Simulation summary

Pb$_{4}$SSe$_{2}$Te (C2/m)
functional: GGA-PBEsol
remark: doubtful
electron effective mass m*: 0.11 m_e

C$_{16}$F$_{8}$I$_{2}$ (P2$_{1}$/c), at 4 GPa
functional: rVV10
atomic volume: 13 A^3/atom
observed: C16F8I2 (P21/c) at ambient pressure: volume = 15.33 Å³/atom (123 K, diffraction)

KTaF$_{6}$ (P4$_{2}$/mcm)
functional: r²SCAN
compression modulus: 22 GPa

NaMg$_{2}$AlSeS$_{3}$ (Cm), under biaxial strain of +1% in the (010) plane
functional: mTASK
remark: doubtful
hole effective mass (harmonic mean over directions): 2.387 m_e

ScAgZn$_{6}$ (Cmmm), ordered variant in Cmmm
functional: GGA-PBEsol
formation energy from the elements: -0.1 eV/atom

Ta$_{4}$Al$_{2}$CN (P-3m1)
functional: GGA-PBEsol
electronic DOS in a window of about ±0.4 eV centered on the Fermi energy: 0.315 states/eV per atom

WAu (Pm-3m)
functional: SevenNet-l3i5 (machine-learned potential)
remark: without LO-TO splitting
highest Γ-point phonon frequency: 133 cm⁻¹

Pb2CdSnTe4 (P4mm), P4mm order with 29% unlike pairs
functional: r²SCAN
remark: doubtful
electronic DOS in a window of about ±0.4 eV centered on the Fermi energy: 0.139 states/eV per atom